DSH run on Tl2NbO3F (I4mm, No. 107) finished: calculated smallest direct gap = 4.413 eV
HSE06 run on Ag3Bi2 (C2/m), on the lattice of Ag3In2 finished: density of states within about 0.2 eV of the Fermi level = 0.354 states/eV per atom
HSE06 run on Y2Ag4In3 (P-3m1) (remark: doubtful: it includes the strain energy of another functional's geometry) finished: formation energy = -0.3 eV/atom
LDA run on tetragonal CaTiO3 (I4/mcm), +2.4% uniaxial strain along [100], other dimensions held (remark: doubtful) finished: mean electron effective mass = 0.84 m_e
mBEEF run on Ti3S5Se (R3, No. 146) (remark: doubtful: it includes the strain energy of another functional's geometry) finished: formation energy = -1.4 eV/atom
r2SCAN run on MgZn3STe3 (Amm2), -2% uniaxial strain along [100] finished: calculated smallest direct gap = 0.853 eV
r2SCAN run on RhNi4 (I4/mmm, No. 139), +2% (001) biaxial strain finished: density of states within about 0.2 eV of the Fermi level = 1.185 states/eV per atom, spin polarisation near the Fermi level = -70.33 %, largest spin moment on one atom = 0.882 μB, orbital moment of the most magnetic element = 0.063 μB, energy relative to the unstrained cell = 7.750 meV/atom, mean in-plane stress, positive in tension = 4.908 GPa
r2SCAN run on Nb6C3N (R3, No. 146) finished: calculated band gap = 0.0 eV
PBEsol run on ScHfIrCo (F-43m, No. 216), +1% (110) biaxial strain finished: density = 12.27 g/cm³, mean distance to the nearest neighbour = 2.733 Å, shortest distance from Co to its first shell of neighbours = 2.732 Å, longest distance from Co to its first shell of neighbours = 2.774 Å, strain normal to the (110) plane = -0.990 %
mTASK run on PbCuPt2O6 (Cmmm, No. 65), cell parameters taken from PbPdPt2O6 finished: net magnetic moment = 0.0 μB/atom
r2SCAN+rVV10 run on Ba2CdBr6 (P-31m, No. 162) finished: volume = 38 Å³/atom
PET-OMat-S (machine-learned potential) run on MnFePt2Ni4 (P-4m2, No. 115) finished: volume = 12 Å³/atom
PET-OMat-S (machine-learned potential) run on NiBeZn2S4 (I-42m, No. 121) finished: formation energy = -0.6 eV/atom
rSCAN run on Ta4GaB (P4/mcc, No. 124) (remark: doubtful: it includes the strain energy of another functional's geometry) finished: formation energy = -0.5 eV/atom
optB88-vdW run on BiFe2F9 (P321, No. 150), cell parameters taken from BiCo2F9 finished: calculated band gap = 0.6 eV
WC run on CoIr3 (Pm-3m, No. 221), +2.4% biaxial strain in (001), no Poisson relaxation finished: density of states within about 0.2 eV of the Fermi level = 1.554 states/eV per atom, mean Fermi velocity = 3.747 10⁵ m/s
PBEsol run on InAg2Sb (P4/mmm, No. 123) finished: density of states within about 0.2 eV of the Fermi level = 0.448 states/eV per atom, mean Fermi velocity = 8.963 10⁵ m/s
PET-OMat-S (machine-learned potential) run on PbCdSn2S4 (Imma) (remark: without LO-TO splitting) finished: highest zone-center phonon frequency = 233 cm-1
PBEsol run on Cu2Al5 (R-3m, No. 166), -0.8% (0001) biaxial strain finished: density of states within about 0.2 eV of the Fermi level = 0.330 states/eV per atom, energy relative to the unstrained cell = 1.133 meV/atom, mean in-plane stress, positive in tension = -1.487 GPa
PBEsol run on monoclinic aluminum niobate (C2/m, No. 12) (remark: doubtful) finished: mean electron effective mass = 1.29 m_e
WC run on Sr3In3Ge2TaO14 (P321, No. 150) (remark: doubtful) finished: hole mass (harmonic mean over directions) = 4.172 m_e
PET-OMat-S (machine-learned potential) run on Co2ZnGa (I4/mmm, No. 139) finished: volume = 12 Å³/atom
SevenNet-l3i5 (machine-learned potential) run on Mn2CuSi (F-43m, No. 216) finished: elastic constant C11 = 208.8 GPa, elastic constant C12 = 224.2 GPa, elastic constant C44 = 52.53 GPa
PBEsol run on Zr3Ti2VCu2 (C2, No. 5) finished: net magnetic moment = 0.0 μB/atom
PBEsol run on CoPO (P213, No. 198) finished: mean electron effective mass = 1.72 m_e
MS2 run on La2LuScO6 (P-6m2, No. 187) finished: hole mass (harmonic mean over directions) = 1.681 m_e
LDA run on Sr3Sc2ZrO9 (P-3m1, No. 164) finished: density of states within about 0.4 eV of the Fermi level = 0.737 states/eV per atom
HSE06+D3 run on C10H22Cl4Se2Sn (C2/c, No. 15), at 2 GPa finished: volume = 10 Å³/atom; vs measured: C10H22Cl4Se2Sn (C2/c) at ambient pressure: volume = 11.67 Å³/atom (120 K, diffraction)
r2SCAN run on potassium niobate (P4mm, No. 99) (remark: doubtful) finished: hole mass (harmonic mean over directions) = 1.494 m_e
r2SCAN run on Ag4SeF2 (P21/m, No. 11) finished: density of states within about 0.4 eV of the Fermi level = 0.192 states/eV per atom, energy relative to the I4/mmm structure = -100.5 meV/atom
SevenNet-l3i5 (machine-learned potential) run on Y2NiZn (P4/mmm, No. 123) (remark: without LO-TO splitting) finished: highest zone-center phonon frequency = 158 cm-1
SCAN+rVV10 run on CuFePb (P4/nmm, No. 129) finished: calculated band gap = 0.0 eV